Simulation summary

## C6H4BClF3AsO2 [C2/c]
HSE06+D3 results
theoretical direct band gap: 3.843 eV
harmonic mean of the directional hole effective masses: 4.132 m_0

## Cs2RbAsF6 [Fm-3m]
PBEsol+D3(BJ) results
theoretical direct band gap: 4.529 eV

## scheelite-type ScVO4 [I41/a]
DFT (LDA) results
theoretical direct band gap: 2.460 eV
expt.: ScVO4 (I41/amd): optical gap = 3.49 eV (77 K, lowest band of the luminescence excitation spectrum)

## LiYTi2O6 [R3], +1% uniaxial strain along [11-20]
DFT-HSE06 results
theoretical direct band gap: 4.836 eV
strain energy: 0.359 meV per atom
uniaxial normal stress (compression negative): 1.225 GPa

## Cd2Hg2STe3 [P3m1]
TPSSh results
theoretical direct band gap: 0.220 eV

## CdSnZn2Te4 [I-4], +0.75% biaxial strain in the (001) plane
DFT-HSE06 results
theoretical direct band gap: 1.899 eV
strain energy: 0.371 meV per atom
average of the two in-plane principal stresses (tension taken as positive): 0.264 GPa

## C3IN [P21/m]
rev-vdW-DF2 results
theoretical direct band gap: 2.984 eV

## Nb2Re2S7Te [Pm]
HSEsol results
theoretical direct band gap: 1.610 eV